At the DFT-PBEsol level, cubic MnKF3 ((001) plane strained biaxially by +2%) shows a volume per atom of 15.0 Å³ per atom. In the lab, unstrained MnKF3 (Pm-3m) shows a volume of 14.68 Å³/atom (240 K, diffraction). At the PBE+D3(BJ) level, trigonal Ga4SnTe7 (P-3m1) shows an electronic DOS in a window of about ±0.4 eV centered on the Fermi energy of 0.433 states/eV per atom. At the DFT-PBEsol level, rhombohedral Zr7Pb2O16 (R-3) (remark: doubtful) shows a mh* (harmonic average over directions) of 1.017 m₀. According to DFT-PBE, monoclinic Ag3LiI4 (C2/m) has a volume per atom of 29.0 Å³ per atom. According to DFT-PBEsol, trigonal CuCo2 (P-3m1) ((0001) plane strained biaxially by +3%) has an electronic DOS in a window of about ±0.2 eV centered on the Fermi energy of 0.750 states/eV per atom, a Fermi-surface average of vF of 3.655 10⁵ m/s, a spin polarization near EF of -56.41 %, a largest local spin magnetic moment μ_spin of 1.617 μB, an energy relative to the unstrained structure of 24.68 meV per atom and a mean in-plane stress σ∥ (positive = tensile) of 11.53 GPa. According to DFT-PBEsol, tetragonal Ag2RhRu (P4/mmm) has a density of 11.46 g cm⁻³, an average nearest-neighbor distance of 2.686 Å, a lattice parameter a of 4.758 Å, a cell parameter along the c axis of 2.686 Å and a mean distance between the silver site and the 8 closest atoms of 2.720 Å. According to GW (G0W0@PBE), hexagonal MoSSe (P-6m2) (remark: doubtful) has a calculated bandgap of 1.06 eV. When MoSSe (P3m1) is measured, the optical gap is 1.68 eV (film, 1 layer, photoluminescence). At the MACE-MPA-0 (machine-learned potential) level, rhombohedral NbTaAg2O6 (R3) shows a volume per atom of 12.7 Å³ per atom. At the DFT-PBEsol level, orthorhombic TiZrHf2O8 (Amm2) shows a volume per atom of 10.7 Å³ per atom. According to SCAN, cubic V2Co (Fm-3m) has a calculated bandgap of 0.00 eV. According to PET-OMat-S (machine-learned potential), InGaPSb (R3m) (on the lattice of InGaAsSb) has a softest optical mode frequency at q = 0 (negative if unstable) of 50.28 cm⁻¹. According to PBE+D3(BJ), CdI2-type HfS2 (+2% axial strain in the [1-100] direction) (remark: without LO-TO splitting) has a highest-frequency Γ mode without LO–TO splitting of 327 cm⁻¹. Experiment gives unstrained HfS2 (P-3m1) a highest zone-centre phonon of 338 cm⁻¹ (Raman at room temperature). At the DFT-PBE level, hexagonal MoP ((10-10) plane strained biaxially by -1%) shows an electronic DOS in a window of about ±0.2 eV centered on the Fermi energy of 0.407 states/eV per atom, a Fermi-surface average of vF of 6.016 10⁵ m/s, an energy relative to the unstrained structure of 4.395 meV per atom and a mean in-plane stress σ∥ (positive = tensile) of -4.656 GPa. According to DFT-PBE, monoclinic Ti3WSi4 (Pm) (at a pressure of 5 GPa) has an electronic DOS in a window of about ±0.2 eV centered on the Fermi energy of 0.558 states/eV per atom. At the DFT-PBEsol level, rhombohedral ZnCdO2 (R-3m) shows a B0 of 164 GPa. According to GFN1-xTB (tight binding), monoclinic In6ZnSiN8 (Pm) has a B0 of 71 GPa. According to DFT-PBEsol, HfNbN2 (P-6m2) (on the lattice of TiNbN2) has an electronic DOS in a window of about ±0.2 eV centered on the Fermi energy of 0.333 states/eV per atom and a Fermi-surface average of vF of 3.915 10⁵ m/s. At the DFT-PBEsol level, tetragonal NbZrHf2O8 (P-4m2) ((001) plane strained biaxially by +2.4%) (remark: doubtful: the average over energy may be far from the value at the Fermi level itself, and can even change the other way) shows an electronic DOS in a window of about ±0.4 eV centered on the Fermi energy of 0.250 states/eV per atom. According to DFT (LDA), monoclinic Zn3Mg3SSe5 (Cm) ((001) plane strained biaxially by +1.5%) has a calculated bandgap of 1.58 eV. At the GFN1-xTB (tight binding) level, monoclinic ZrSSe (C2/m) (ε = +1.5% along [010], all other strain components zero) (remark: doubtful: it relaxed to a cell whose proportions differ from the given one's by over 8%; without LO-TO splitting) shows a highest-frequency Γ mode without LO–TO splitting of 270 cm⁻¹. According to DFT-PBEsol, cubic Bi2Zn3 (Pn-3m) (in the Zn3Sb2 lattice) has an electronic DOS in a window of about ±0.2 eV centered on the Fermi energy of 0.218 states/eV per atom. According to DFT (r2SCAN), orthorhombic Al2Ti (Cmmm) has an electronic DOS in a window of about ±0.2 eV centered on the Fermi energy of 0.391 states/eV per atom. According to DFT (LDA), orthorhombic Pt2MoSi3 (Pmc21) (remark: doubtful: it includes the strain energy of another functional's geometry) has a formation energy from the elements of -0.70 eV/atom. According to rSCAN, tetragonal ZrTiPb2O6 (P4/mmm) (remark: doubtful: it includes the strain energy of another functional's geometry) has a formation energy from the elements of -2.65 eV/atom.